First-principles data

Q: What does EAM (force field) give for L10 PtPd (remark: without LO-TO splitting)?
A: The highest Γ-point phonon frequency is 194 cm⁻¹.

Q: What does PET-OMAD-S (machine-learned potential) give for β-tin elemental silicon (-2.4% uniaxial strain parallel to [110]) (remark: without LO-TO splitting)?
A: The highest Γ-point phonon frequency is 359 cm⁻¹.
In experiments on unstrained Si (Fd-3m), the highest zone-centre phonon is 520 cm⁻¹ (Raman scattering).

Q: What does DFT-PBE give for cubic CO₂ (carbon dioxide) (space group Fd3̄m, cubic) (remark: without LO-TO splitting)?
A: The highest Γ-point phonon frequency is 1350 cm⁻¹.
In experiments on CO2 (alpha-CO2 (cubic), Pa-3), the highest zone-centre phonon is 2344 cm⁻¹ (film, 65 K, infrared transmission spectroscopy).

Q: What does vdW-DF2 give for CaF2-type cobalt disilicide (biaxially strained by -1.6% in the (001) plane) (remark: without LO-TO splitting)?
A: The highest Γ-point phonon frequency is 309 cm⁻¹.

Task: estimate the PET-OMat-S+D3(BJ) (machine-learned potential) result for trigonal HfZr₃Se₈ (space group P3̄m1, trigonal) (biaxially strained by +0.8% in the (0001) plane) (remark: without LO-TO splitting).
Answer: highest Γ-point phonon frequency 250 cm⁻¹

Task: estimate the SevenNet-0 (machine-learned potential) result for orthorhombic VRu₂TaO₈ (space group Cmm2, orthorhombic) (remark: without LO-TO splitting).
Answer: highest Γ-point phonon frequency 660 cm⁻¹

Q: What does DFT-PBE give for orthorhombic PbSnO₃ (lead metastannate) (space group Amm2, orthorhombic) (biaxially strained by +2.25% in the (010) plane) (remark: without LO-TO splitting)?
A: The highest Γ-point phonon frequency is 586 cm⁻¹.

Q: What does GFN1-xTB (tight binding) give for zinc-blende GaAs (space group F-43m) (+2.25% shear strain between [110] and [001]) (remark: without LO-TO splitting)?
A: The highest Γ-point phonon frequency is 218 cm⁻¹.
Measurements on unstrained GaAs (F-43m) find a highest zone-centre phonon of 268.2 cm⁻¹ (far-infrared ellipsometry).

Q: What does PET-OMat-S (machine-learned potential) give for rhombohedral Ni₂Cu₃Al₂ (space group R3m, rhombohedral) (remark: without LO-TO splitting)?
A: The highest Γ-point phonon frequency is 343 cm⁻¹.

Q: What does PET-OMat-S (machine-learned potential) give for cubic VFe₂Al (space group Fm3̄m, cubic) (-1.5% uniaxial strain parallel to [001]) (remark: without LO-TO splitting)?
A: The highest Γ-point phonon frequency is 388 cm⁻¹.

Task: estimate the DFT-PBE result for SiGe (space group Pmma) (remark: without LO-TO splitting).
Answer: highest Γ-point phonon frequency 467 cm⁻¹
Experiment gives Si0.5Ge0.5 (diamond-type random alloy, Fd-3m) a highest zone-centre phonon of 490 cm⁻¹ (film, 300 K, Raman scattering).

Task: estimate the PET-MAD-S 1.6 (machine-learned potential) result for InGaO3 (space group R3c) (+1.6% biaxial strain in the (0001) plane, other dimensions held) (remark: without LO-TO splitting).
Answer: highest Γ-point phonon frequency 625 cm⁻¹

Task: estimate the DFT-PBEsol result for tetragonal MgGaCH (space group P4/mmm, tetragonal) (remark: without LO-TO splitting).
Answer: highest Γ-point phonon frequency 758 cm⁻¹

Task: estimate the DFT-PBEsol result for half-Heusler TiPtSn (+3% biaxial strain parallel to (001), zero out-of-plane strain) (remark: without LO-TO splitting).
Answer: highest Γ-point phonon frequency 201 cm⁻¹

Task: estimate the DFT-PBE result for Sc3In2N5 (space group I4/mmm) (remark: without LO-TO splitting).
Answer: highest Γ-point phonon frequency 595 cm⁻¹

Task: estimate the DFT-PBEsol result for a two-dimensional (2D) nanosheet of InGaSe₂ (+1% uniaxial strain along the shortest lattice vector) (remark: without LO-TO splitting).
Answer: highest Γ-point phonon frequency 265 cm⁻¹